Compound & Symmetry & measured & Method & Result \\
\hline
Ba₃Fe₂Ga₂Al₂O₁₂ & P2₁ & - & r²SCAN+U & computed Eg (direct) 3.59 eV \\
Fe₂(OH)₃Cl & P2₁/c & - & HSE06 & computed Eg (direct) 3.35 eV \\
C₁₉H₁₇Cl₂PPd & P1̄ & - & HSE06 & computed Eg (direct) 3.52 eV; computed electronic band gap Eg with SOC included 3.43 eV \\
RaAgBr₃ & C2/m & - & r²SCAN+rVV10 & computed Eg (direct) 3.08 eV; computed electronic band gap Eg with SOC included 3.03 eV \\
anti-K2NiF4-type Ca₄As₂O & - & - & GW (G0W0 from r²SCAN) & computed Eg (direct) 2.81 eV; Z_VBM 0.77; renormalisation factor Z at the conduction-band minimum 0.79; computed electronic band gap Eg with SOC included 2.50 eV; computed direct band gap with SOC 2.74 eV \\
RbKAgH₃ & P2₁/m & - & r²SCAN & computed Eg (direct) 2.71 eV \\
CdSiP₂ chalcopyrite & - & smallest direct gap 2.65 eV (chalcopyrite, 293 K, thermoreflectance), band gap 2.2 eV (chalcopyrite, 0 K) & GW (G0W0 from r²SCAN) & computed Eg (direct) 2.17 eV; Z_VBM 0.77; renormalisation factor Z at the conduction-band minimum 0.80; computed electronic band gap Eg with SOC included 2.17 eV; computed direct band gap with SOC 2.17 eV \\
KLiCuBr3 & C2/m & - & HSE06 & computed Eg (direct) 3.55 eV; computed electronic band gap Eg with SOC included 3.48 eV \\
NpOCl & R3̄m & - & HSE06 & computed Eg (direct) 2.42 eV \\
BaMn2Bi2 & I4/mmm & - & HSE06 & computed Eg (direct) 0.89 eV \\
TlMgVO4 & F-43m & - & HSE06 & computed Eg (direct) 5.02 eV; computed electronic band gap Eg with SOC included 4.50 eV; computed direct band gap with SOC 4.52 eV \\
RbGdTe2 & R-3m & - & r²SCAN+rVV10 & computed Eg (direct) 1.76 eV; computed electronic band gap Eg with SOC included 1.38 eV \\
Ac5Mo2O12 & C2/m & - & HSE06 & computed Eg (direct) 0.19 eV \\
Cs₃Fe₂Br₈ & C2/m & - & HSE06 & computed Eg (direct) 0.78 eV \\
IrCl₄F₆ & P2₁/c & - & HSE06 & computed Eg (direct) 0.21 eV \\
CaLa₂BiO₆ & R3 & - & HSE06 & computed Eg (direct) 1.30 eV; computed electronic band gap Eg with SOC included 1.20 eV \\
Rb3CoCl5 & I4/mcm & - & r²SCAN+U+rVV10 & computed Eg (direct) 3.59 eV \\
Ti2Pd2AlSb & I-42d & - & HSE06 & computed Eg (direct) 0.86 eV; computed electronic band gap Eg with SOC included 0.85 eV; computed direct band gap with SOC 0.85 eV \\
YMgFe2O6 & P1 & - & HSE06 & computed Eg (direct) 1.63 eV \\
Rb2HfTeO6 & Fm-3m & - & r²SCAN & computed Eg (direct) 2.88 eV; computed electronic band gap Eg with SOC included 2.85 eV \\
HgIBr & Cmc2₁ & HgIBr (alloy, Cmc21): band gap 2.7 eV (approximate absorption edge from UV-vis diffuse reflectance) & HSE06 & computed Eg (direct) 2.98 eV; computed electronic band gap Eg with SOC included 2.70 eV; computed direct band gap with SOC 2.72 eV \\
C15H13ClN2O3 & P-1 & - & HSE06 & computed Eg (direct) 2.95 eV; computed electronic band gap Eg with SOC included 2.78 eV \\
CsTi(C₂O₄)₂·5H₂O & P2₁/m & - & HSE06 & computed Eg (direct) 3.04 eV \\
Cs2CuPu3O12 & C2/m & - & HSE06 & computed Eg (direct) 0.10 eV \\